{"formula": "Cu₂CdCl₄", "sg": "I4̄2m", "xc": "MACE-MPA-0 (machine-learned potential)", "volume per atom [Å^3/atom]": 24.9}
{"formula": "Ga₂AlP₃", "sg": "Cm", "case": "-1% biaxial strain in the (010) plane", "xc": "PBEsol+D3(BJ)", "theoretical minimum direct band gap [eV]": 1.396}
{"formula": "SbInF6", "sg": "R-3", "case": "-2.25% biaxial strain in the (0001) plane, other dimensions held", "xc": "PBEsol", "strain energy per atom [meV per atom]": 2.501, "average in-plane stress (σxx + σyy)/2 (tensile > 0) [GPa]": -0.372}
{"formula": "Ca₃MgGe₄O₁₂", "sg": "Pm", "xc": "rigid-ion Morse (force field)", "bulk modulus B0 [GPa]": 215}
{"formula": "anti-CdI2-type CTa₂", "case": "at 7.5 GPa", "xc": "WC", "density of electronic states g(E) within roughly 0.2 eV on either side of the Fermi level [states/eV per atom]": 0.237, "⟨vF⟩ [10⁵ m/s]": 4.434}
{"formula": "CdI2-type nickel dioxide", "xc": "optB86b-vdW", "remark": "doubtful: it relaxed to a cell whose proportions differ from the given one's by over 8%", "electron effective mass m* [m0]": 0.76}
{"formula": "ScPtAu₂", "sg": "P4/mmm", "xc": "r2SCAN+SOC", "density of electronic states g(E) within roughly 0.2 eV on either side of the Fermi level [states/eV per atom]": 0.741}
{"formula": "BaSrMgS2I2", "sg": "Cmcm", "xc": "PBEsol", "volume per atom [Å^3/atom]": 29.7}
{"formula": "Sc₂Fe₂CoAl", "sg": "C2/m", "xc": "TM", "net spin moment [μB/atom]": 0.60}
{"formula": "beta-dimolybdenum nitride", "observed": "formation enthalpy = -81.89 kJ/mol, or -0.2829 eV/atom (powder, 298 K, combustion calorimetry)", "xc": "HSE06", "remark": "doubtful: it includes the strain energy of another functional's geometry", "enthalpy of formation [eV atom⁻¹]": -0.24}
{"formula": "PdCo3GeSi3", "sg": "R3", "xc": "optB88-vdW", "volume per atom [Å^3/atom]": 12.3}
{"formula": "W₂CrS₄Se₂", "sg": "P3m1", "xc": "r2SCAN+rVV10", "theoretical Eg [eV]": 0.64}
{"formula": "CrPd₆In", "sg": "P4/mmm", "case": "+1% uniaxial strain along [100]", "xc": "CHGNet 0.3.0 (machine-learned potential)", "strain energy per atom [meV per atom]": 0.208, "uniaxial stress (tension positive) [GPa]": 0.418}
{"formula": "Na₂CdSTe", "sg": "P3m1", "xc": "PET-OMat-S (machine-learned potential)", "remark": "without LO-TO splitting", "highest optical phonon frequency at Γ [cm⁻¹]": 237}
{"formula": "Mg2LaZnAs3", "sg": "P63/mmc", "xc": "r2SCAN", "volume per atom [Å^3/atom]": 24.6}
{"formula": "Mg₃Zn₄Te₇", "sg": "Cm", "case": "on the lattice of Cd3Zn4Te7", "xc": "SevenNet-l3i5 (machine-learned potential)", "bulk modulus B0 [GPa]": 36}